First-principles data

With rVV10, we obtain for cubic perovskite rubidium cobalt fluoride a formation energy of -2.38 eV per atom.

Calculations on D024 TiPd3 [P63/mmc] with LAK yield a lattice parameter a of 5.617 Å and a c of 9.174 Å. Experiment gives it a = 5.489, c = 8.964 Å (DO24).

With DFT (r2SCAN), we obtain for rock salt lead(II) telluride a formation energy of -0.50 eV per atom. Experimentally, it has a formation enthalpy of -68 kJ/mol (cubic).

With rev-vdW-DF2, we obtain for B2 LaMg [Pm-3m] a formation energy of -0.10 eV per atom. When it is measured, the formation enthalpy is -17.991 kJ/mol, or -0.093232 eV/atom (298 K).

Calculations on aluminium hydride [R-3c] with revPBE yield a lattice parameter a of 4.619 Å and a c of 11.903 Å. Experimentally, AlH3 (R-3c) has a = 4.449, c = 11.804 Å (powder).

Calculations on lead tetroxide [P4_2/mbc] with SCAN yield a lattice parameter a of 8.852 Å and a c of 6.645 Å. Measurements on it find a = 8.815, c = 6.565 Å (minium, 298 K, X-ray diffraction).

With r²SCAN+D4, we obtain for beta-palladium hydride a formation energy of -0.14 eV per atom.

Calculations on BaLa2In2S7 [Pbam] with DFT (PBEsol) yield an atomic volume of 23.7 Å³ per atom.

Calculations on szomolnokite (FeSO4·H2O) with B3LYP yield an atomic volume of 10.7 Å³ per atom. As measured, it has a volume of 10.12 Å³/atom (298 K, diffraction).

Calculations on wurtzite cadmium selenide [P6_3mc] with r²SCAN0 (remark: without LO-TO splitting) yield a highest phonon wavenumber at q = 0 (without LO–TO splitting) of 190 cm^-1.

Calculations on thallium arsenic selenide [R3m] with LAK yield an atomic volume of 33.3 Å³ per atom. Measurements on it find a volume of 28.50 Å³/atom (diffraction).

With G₀W₀@r²SCAN, we obtain for β-gallia (at the r2SCAN geometry) a calculated minimum direct band gap of 4.94 eV. In the lab, it shows a smallest direct gap of 4.9 eV (β, ARPES).

Calculations on B2 cesium auride with LAK yield a calculated minimum direct band gap of 2.22 eV.

Calculations on face-centered cubic gold with DFT (r2SCAN) yield a lattice parameter a of 4.125 Å. As measured, it has a = 4.079 Å (fcc, 298 K, X-ray diffraction).

Calculations on Er211 [Pnma] with PBE0 (remark: in its own antiferromagnetic order; 4f moments left out) yield a magnetic moment per atom of 0.00 Bohr magnetons per atom.

Calculations on Ba3NiSb2O9 [P63mc] with PBE+D3 yield a lattice parameter a of 5.815 Å and a c of 14.403 Å. Experiment gives Ba3NiSb2O9 (P63mc) a = 5.837, c = 14.392 Å (hexagonal elpasolite, X-ray diffraction).